Computed values

## perovskite CaO3Sn
r2SCAN results
bulk modulus: 166 GPa
expt.: bulk modulus = 163 GPa (high-pressure diffraction)

## OsRh on top of HfSiO4
r2SCAN results
remark: a learned potential made the glass
work function of the parted electrode: 4.63 eV
unrelaxed work of separation: 0.978 J/m²

## InS in Fm-3m
r2SCAN+rVV10 results
theoretical band gap: 0.0 eV
expt.: InS (β, orthorhombic, Pnnm): band gap = 2.07 eV (indirect)

## F-43m ZnTe(100) on P63/mmc MnTe(10-10), fit 2
r2SCAN+rVV10 with HSE06 band edges results
valence offset (film less substrate): -0.779 eV
conduction offset (film less substrate): 0.190 eV

## interface between W(110) and Ti-terminated CaTiO3(010) (orthorhombic perovskite structure)
r2SCAN+rVV10 results
spacing: 1.57 Å

## AlO2Pd in R-3m
r2SCAN results
magnetic moment: 0.0 μB per atom

## gamma′-Ni3Ti
r2SCAN results
bulk modulus: 213 GPa

## hexagonal PbI2(0001) [4H polytype]/monoclinic MnPS3(001)
r2SCAN+rVV10 with HSE06 band edges results
valence offset (film less substrate): 0.222 eV
conduction offset (film less substrate): -0.567 eV

## interface between Ir(001) and In2O3(0001) (corundum structure)
r2SCAN+rVV10 with HSE06 band edges results
electron barrier: -0.235 eV

## Fm-3m NaF(100) on P212121 BeO2H2(001)
r2SCAN+rVV10 results
work of separation: 0.422 J/m²
shortest distance across: 1.82 Å
interface dipole: -1.19 eV

## Co3CuSi8 in Pm-3m, partner: SrTiO3(001)
r2SCAN+rVV10 results
work of adhesion to SrTiO3(001) by r2SCAN+rVV10: 2.59 J/m²

## monoclinic SrBi2O4(100)/NaCl-type LiI(110)
r2SCAN+rVV10 with HSE06 band edges results
valence offset (film less substrate): -0.920 eV
conduction offset (film less substrate): -2.35 eV

## hexagonal BN(0001)/monoclinic Te2O5(100) interface
r2SCAN+rVV10 results
work of separation: 0.172 J/m²
shortest distance across: 2.57 Å
interface dipole: -0.528 eV

## In0.5Ga0.5As/AlAs0.1875Sb0.8125 on InP(001)
HSE06 + SOC results
electron barrier from the first layer into the second: 0.818 eV
hole barrier from the first layer into the second: -0.273 eV
theoretical first layer's gap: 0.652 eV
theoretical second layer's gap: 1.20 eV

## t-ZrO2(001)/palmierite-type Sr3V2O8(01-12)
r2SCAN+rVV10 with HSE06 band edges results
valence offset (film less substrate): 0.287 eV
conduction offset (film less substrate): 0.746 eV

## Ge2O6Pb in P-31m
r2SCAN results
bulk modulus: 189 GPa

## trigonal MgBr2(0001)/tetragonal SnO(001)
r2SCAN+rVV10 with HSE06 band edges results
valence offset (film less substrate): -3.55 eV
conduction offset (film less substrate): 1.67 eV

## trigonal MgI2(0001)/hexagonal InN(0001)A interface
r2SCAN+rVV10 results
work of separation: 0.297 J/m²
shortest distance across: 3.34 Å

## BeP2Zn2 in P42/nmc
r2SCAN results
bulk modulus: 74 GPa

## cubic CaSe(100)/orthorhombic MoO3(100)
r2SCAN+rVV10 with HSE06 band edges results
valence offset (film less substrate): 2.81 eV
conduction offset (film less substrate): 2.45 eV

## hexagonal Zr(0001)/hexagonal BN(0001) interface
r2SCAN+rVV10 results
remark: this method failed a lab check: work of separation
work of separation: 0.720 J/m²

## Ti11MoRe2Os2B16 in Pmm2, partner: Cu(111)
r2SCAN results
work of adhesion to Cu(111) by r2SCAN: 3.37 J/m²

## tetragonal La2Pd2O5(100)/chalcopyrite CuBS2(101) interface
r2SCAN+rVV10 results
work of separation: 1.03 J/m²
shortest distance across: 1.35 Å
interface dipole: -1.43 eV

## interface between Ta(110) and AlF3(01−12) (rhombohedral trifluoride structure)
r2SCAN+rVV10 results
remark: this method failed a lab check: a work of adhesion's change between two substrates
work of separation: 1.00 J/m²
work of adhesion (at most twice the metal's surface energy): 1.00 J/m²
contact angle: 130 degrees

## Fd-3m MgAl2O4(110) on R3m BaTiO3(11-20)
r2SCAN+rVV10 with HSE06 band edges results
valence offset (film less substrate): -0.493 eV
conduction offset (film less substrate): 3.11 eV

## monoclinic As2S3(010)/orthorhombic Zn2SnO4(010) [spinel (110)] interface
r2SCAN+rVV10 results
work of separation: 0.717 J/m²
shortest distance across: 1.82 Å
interface dipole: 0.226 eV

## Pmn21 Ag3PSe4(010) on Cmcm BaZnOS(011)
r2SCAN+rVV10 results
work of separation: 0.622 J/m²
shortest distance across: 2.37 Å
interface dipole: 1.25 eV

## ζ-Fe2N-type W2C(101)/B3 AlSb(110) stack
r2SCAN+rVV10 with HSE06 band edges results
remark: this method failed a lab check: a barrier's change between two metals on one substrate
electron barrier: 0.719 eV
hole barrier: 0.835 eV

## In0.375Ga0.625N–In0.125Ga0.875N heterointerface, coherently strained to (10−10)-oriented In0.375Ga0.625N
HSE06 + SOC results
remark: this method failed a lab check: barrier for holes
hole barrier from the first layer into the second: -0.0221 eV

## face-centered cubic Au(100)/trigonal BaMg2Sb2(10-11) interface, fit 3
r2SCAN+rVV10 results
shortest distance across: 2.62 Å
interface dipole: 1.94 eV

## cubic KMgF3(110)/orthorhombic LaGaO3(001), fit 2
r2SCAN+rVV10 with HSE06 band edges results
valence offset (film less substrate): -3.24 eV
conduction offset (film less substrate): 1.06 eV

## monoclinic Ni3Sn4(001)/cubic SrTiO3(100) stack
r2SCAN+rVV10 with HSE06 band edges results
remark: this method failed a lab check: a barrier's change between two metals on one substrate
electron barrier: 0.278 eV
hole barrier: 3.06 eV